Task: estimate the r2SCAN result for V15Co (#65).
Answer: mean atomic volume 13 A^3/atom

Q: What does r²SCAN0 give for PbTiGeO5 (C2/c)?
A: The energy at which optical absorption first reaches 10 per micrometre is 4.744 eV, the spectral reflectance at 589 nm is 13.28 %, the RI at 589 nm is 2.147, the k (589 nm) is 0.000, the RI at 193 nm is 2.569 and the k (193 nm) is 1.022.

Task: estimate the GLLB-SC result for M'-yttrium tantalate (#13) (applied [010]–[001] shear of +3.6%).
Answer: computed min. direct gap 7.095 eV
When unstrained YTaO4 (C2/c) is measured, the optical gap is 5.0 eV (single crystal, absorption edge from Tauc plots of polarized transmittance).

Q: What does r2SCAN give for V2CrC2 (#36)?
A: The unit-cell parameter a is 2.892 Å, the b-axis lattice constant is 9.269 Å, the unit-cell edge length c is 7.052 Å, the density is 6.252 g/cc and the ⟨d_NN⟩ is 1.986 Å.

Task: estimate the HSE06 result for BaPdS3 (P63/mmc).
Answer: computed band gap E_g 0.9 eV

Q: What does r2SCAN give for Li12As2BiP (#44) (uniaxially strained by -2.4% along [010])?
A: The computed band gap E_g is 0.7 eV.

Q: What does PBEsol give for V5Ru4Co (#123) ((001) in-plane biaxial strain of -2.25%, no out-of-plane cell relaxation) (remark: doubtful: the average over energy may be far from the value at the Fermi level itself, and can even change the other way)?
A: The D(E) averaged from about 0.2 eV below to about 0.2 eV above E_F is 1.294 states/eV per atom.

Task: estimate the HISS+SOC result for YFeIrSi2 (#119) ((001) in-plane biaxial strain of +1%).
Answer: mean atomic volume 16 A^3/atom

Q: What does vdW-DF-cx give for SrCu2O4 (#88)?
A: The computed min. direct gap is 0.699 eV.

Task: estimate the r²SCAN+D3(BJ) result for C15H30InN3O3S3 (#2) (under 1.5 GPa pressure) (remark: doubtful).
Answer: directional harmonic mean hole mass ⟨1/m_h*⟩⁻¹ 5.250 m0

Task: estimate the WC result for W5Mo7 (#10) ((001) in-plane biaxial strain of +2%).
Answer: D(E) averaged from about 0.4 eV below to about 0.4 eV above E_F 0.576 states/eV per atom

Task: estimate the PBEsol result for HfCo3 (#221).
Answer: D(E) averaged from about 0.2 eV below to about 0.2 eV above E_F 1.244 states/eV per atom, mean Fermi velocity ⟨v_F⟩ 2.409 10⁵ m/s, spin polarisation in the vicinity of the Fermi level -66.39 %, G_Hill 83.89 GPa, Hill Young's modulus E_H 221.2 GPa and elastic stiffness coefficient c11 272.0 GPa

Q: What does SevenNet-0 (machine-learned potential) give for K6H2ClF3 (#8)?
A: The enthalpy of formation is -1.7 eV atom⁻¹.

Q: What does HSE06 give for Pt2SnGeSe2 (P21) (-1.5% biaxial strain in the (001) plane)?
A: The maximum first-shell bond length around platinum is 2.642 Å and the relative change in the (001) interplanar spacing is 0.895 %.

Task: estimate the r2SCAN result for CuInTe2 (copper indium telluride) (#31).
Answer: G_Hill 19.59 GPa, Hill Young's modulus E_H 51.62 GPa, energy per atom referenced to the I-42d structure 51.85 meV per atom, Poisson's ratio (Voigt–Reuss–Hill average) 0.317, v_L (polycrystal) 3.520 km/s and transverse acoustic velocity v_T in polycrystalline form 1.822 km/s
As measured, CuInTe2 (I-42d) has a longitudinal speed of sound of 3.516 km/s (polycrystal, 295 K, ultrasonic pulse-echo) and a transverse speed of sound of 1.853 km/s (polycrystal, 295 K, ultrasonic pulse-echo). As measured, CuInTe2 (chalcopyrite, I-42d) has a Young's modulus of 64 GPa (ultrasound). As measured, CuInTe2 (I-42d) has a Poisson's ratio of 0.313.

Task: estimate the r²SCAN+D3(BJ) result for WTiMo2S8 (Imm2).
Answer: computed band gap E_g 0.0 eV